Computed values

Cd4SSe3 (R3m), -1% biaxial strain in the (0001) plane by r²SCAN => volume 27.6 Å³ per atom
BeCu₂GeTe₂Se₂ (C2, #5) by PET-OMat-S (machine-learned potential) => volume 23.4 Å³ per atom
Sr₃CaLi₂ (P4/mmm, #123) by GGA-PBEsol => volume 39.9 Å³ per atom
YGa (Cmcm, #63) by HSE12s => volume 24.2 Å³ per atom [observed: volume = 23.79 Å³/atom (diffraction)]
Na₂InGaTe₄ (I4̄, #82), under 8 GPa pressure by r²SCAN => volume 27.2 Å³ per atom
SrCaAl₂ (Amm2, #38) by mBEEF (remark: doubtful: it relaxed to a cell whose proportions differ from the given one's by over 8%) => volume 30.8 Å³ per atom
MgPbSnSe3 (P3m1) by PET-MAD-S 1.6 (machine-learned potential) => volume 25.8 Å³ per atom
Sn₄GeS₅ (I4, #79) by SevenNet-l3i5 (machine-learned potential) => volume 24.5 Å³ per atom
KCo2As2 (I4/mmm) by GGA-PBEsol => volume 18.6 Å³ per atom
AuCu4Ag (F-43m) by DFT-LDA => volume 12.7 Å³ per atom
NbSi4C5 (P3m1) by PET-OMat-S (machine-learned potential) => volume 11.3 Å³ per atom
TiNbRu₃Ga (Amm2, #38), -3% axial strain in the [001] direction by HSEsol => volume 13.9 Å³ per atom
TiTaSi₄ (F222, #22) by rev-vdW-DF2 => volume 14.5 Å³ per atom
Ga₃AlAs₂P₂ (Cmm2, #35) by r²SCAN => volume 21.5 Å³ per atom
Ta2Nb4Mo5W (I4/mmm) by GGA-PBEsol => volume 16.3 Å³ per atom
CsRbHBr (R3m, #160) by vdW-DF3-opt1 => volume 35.0 Å³ per atom